compound	space group	experiment	functional	average volume per atom [A^3/atom]
hexagonal Ti6ZnSn	P-6m2	-	DFT-r2SCAN	17.1
inverse perovskite Sc3AlN	-	-	DFT-r2SCAN	17.1
orthorhombic Au4In3Sn	Pmm2	-	r2SCAN+rVV10	20.8
moncheite (platinum ditelluride)	-	volume = 24.43 Å³/atom (diffraction)	DFT-r2SCAN	26.0
Rb2LiNbS4	Fddd	Rb2LiNbS4 (P-1): volume = 27.91 Å³/atom (diffraction)	r2SCAN+rVV10	28.8
C14 TaFe2	-	-	DFT-r2SCAN	13.4
triclinic YMoN2	P-1	-	DFT-r2SCAN	11.9
BaCa5O6	C2/m	-	DFT-r2SCAN	15.0
trigonal Ca2Ga2SeS4	P-3m1	-	r2SCAN+rVV10	23.1
orthorhombic Cu2ZnGeSe2S2	Pmn2_1	-	DFT-r2SCAN	20.1
Fe2BiO	I41/amd	-	DFT-r2SCAN	17.7
triclinic Y4In4O11	P1	-	DFT-r2SCAN	13.5
Zn2BeO3	Cmc21	-	DFT-HSE06	9.9
tetragonal Mn3Ta2O8	I4_1/a	volume = 11.81 Å³/atom (100 K, diffraction)	r2SCAN+U	12.0
trigonal In2HfF6	P-3m1	-	HSE06+D3	21.1
monoclinic Sr2GaGeP	P2_1/m	-	DFT-r2SCAN	28.5
rhombohedral BaGdO2	R-3m	-	DFT-r2SCAN	17.4
orthorhombic TaSbO4	Pnna	volume = 13.37 Å³/atom (diffraction)	r2SCAN+rVV10	13.5
Sr3TiTa4O15	Pc	-	DFT-r2SCAN	13.3
aluminum nitride	-	volume = 10.43 Å³/atom (diffraction)	HSE06+D3	10.1
tetragonal Ti5In2Sn	I4/mmm	-	DFT-r2SCAN	18.6
orthorhombic As2TeSe5	Cmcm	-	r2SCAN+D4	28.6
orthorhombic MgFeTi4O10	Amm2	-	r2SCAN+U	11.5
Na2MgGeTe4	I-42m	-	DFT-r2SCAN	30.1
orthorhombic Pr3Mg2Ga9	Immm	-	DFT-r2SCAN	20.5
D022 VNi3	-	volume = 11.31 Å³/atom (diffraction)	DFT-r2SCAN	10.8
hexagonal SrTa4O11	P6_322	volume = 13.05 Å³/atom (295 K, diffraction)	DFT-HSE06	13.1
tetragonal CuGaSnS4	I-4	-	DFT-HSE06	22.4
orthorhombic barium dititanate	Cmcm	BaTi2O5 (C2): volume = 12.70 Å³/atom (293 K, diffraction)	DFT-r2SCAN	12.8
Cu2CdSn3S8	R-3m	-	DFT-r2SCAN	21.9
trigonal Sr3Cu4As4	P-3m1	-	DFT-r2SCAN	21.6
tetragonal Hg2GeSe4	I-42m	Hg2GeSe4 (I-4): volume = 25.93 Å³/atom (diffraction)	DFT-HSE06	28.9